Calculated properties

## zinc-blende Si0.5Ge0.5
Tersoff (force field) results
energy of mixing from Ge and Si in the Fd-3m structure: 8.959 meV/atom

## ordered Sb2Se0.5Te2.5 in C2/m, #12, neutral Sb_i, 30-atom cell, from the pure elements
r2SCAN+rVV10 results
remark: doubtful: it includes the strain energy of another functional's geometry
defect formation energy: 2.95 eV

## zinc-blende CdS in F-43m, (110) surface, 16.7 Å film
r²SCAN results
electron affinity: 4.48 eV
measured: CdS (P63mc): electron affinity = 4.8 eV (single crystal, photoemission)

## tantalum diphosphide (TaP2) in C2/m, #12, (100) facet, 11.6 Å film
LDA results
work function: 3.77 eV

## ordered SrHf0.5Ti0.5O3 in I4/m, #87
r²SCAN results
remark: doubtful: the cell and its end members may not have kept one structure
energy of mixing from SrHfO3 and SrTiO3 in the I4/mcm structure: 8.334 meV/atom

## BaPtSi3 in I4mm
PBEsol results
energy of formation: -0.71 eV/atom

## MnFe2Ni9 in P-3m1, #164
MACE-MPA-0 (machine-learned potential) results
energy of formation: -0.10 eV/atom

## Ga2BAl3N6 in P31m, #157
PET-MAD-S 1.6 (machine-learned potential) results
bulk modulus: 207 GPa